Computed values

formula & symmetry & system & method & remark & result & measured \\
\hline
tungsten trisulfide & P4/ncc, No. 130 & - & DFT (r2SCAN) & doubtful: it includes the strain energy of another functional's geometry & formation energy from the elements -0.4 eV/atom & - \\
Br3Cl3K2Mo & R3m, No. 160 & [0001] axis strained uniaxially by -0.75% & PET-OMat-S (machine-learned potential) & - & E(ε) − E(0) 0.104 meV per atom; tension-positive uniaxial stress -0.140 GPa & - \\
CoF5Rb3 & P4/mbm, No. 127 & - & DFT (r2SCAN) & - & magnetic moment per atom 0.3 μ_B/atom & - \\
anatase (titanium dioxide) & - & (100) in-plane biaxial strain of -1.6% & Buckingham (force field) & - & E(ε) − E(0) 7.608 meV per atom; mean in-plane normal stress in the tension-positive convention -6.999 GPa & - \\
copper(II) selenide & P63mc, No. 186 & - & PET-OMat-S (machine-learned potential) & doubtful: it includes the strain energy of another functional's geometry & structural energy difference relative to the P63/mmc form 0.58 meV per atom & - \\
β-yttrium disilicate & C2/m, No. 12 & - & DFT-PBE & - & a-axis length 6.919 angstrom; lattice parameter b 9.064 angstrom; lattice parameter c 4.781 angstrom; mass per unit volume 3.918 g/cm^3; mean NN distance 1.755 angstrom; angle between the a and c axes of the conventional cell 102.0 deg & a = 6.873, b = 8.97, c = 4.718 Å (298 K, on the paper's own axes), density 4.05 g/cm³ (keiviite, monoclinic, thortveitite group) \\
hexagonal indium nitride & - & at p = 3 GPa & DFT (r2SCAN) & - & V/N 15 A^3/atom & InN (P63mc) at ambient pressure: volume 15.39 Å³/atom (diffraction) \\
AlAs2B3N2 & P3m1, No. 156 & - & GFN1-xTB (tight binding) & - & V/N 11 A^3/atom & - \\
AgCr2CuS8Ti2 & Imm2, No. 44 & - & DFT (r2SCAN) & - & V/N 18 A^3/atom & - \\
ordered Cd0.2Hg0.2Zn0.6Te & Cm, No. 8 & [001] axis strained uniaxially by +2% & DFT-PBEsol & - & computed band gap 0.5 eV & - \\
O3Tl4 & - & freestanding sheet, -2% in-plane biaxial strain & DFT (LDA) & - & computed band gap 0.9 eV & - \\
GeO8Ti3 & Pmmm, No. 47 & - & DFT-PBEsol & - & formation energy from the elements -2.8 eV/atom & - \\
Hf2Se6V & - & freestanding sheet, -2.4% in-plane biaxial strain & WC & - & work function 5.3 eV & - \\
copper gallium oxide & P3m1, No. 156 & at p = 4 GPa & PBE+D3 & - & computed band gap 0.0 eV & CuGaO2 (delafossite) at ambient pressure: optical gap 3.6 eV (direct absorption edge) \\
BaCo2HfO6 & R-3c, No. 167 & - & DFT (r2SCAN) & - & magnetic moment per atom 0.0 μ_B/atom & - \\
BiSbSeTe2 & - & freestanding sheet, +1.5% in-plane biaxial strain & WC & - & lowest zone-center optical phonon frequency (negative if imaginary) 43.26 cm^-1 & - \\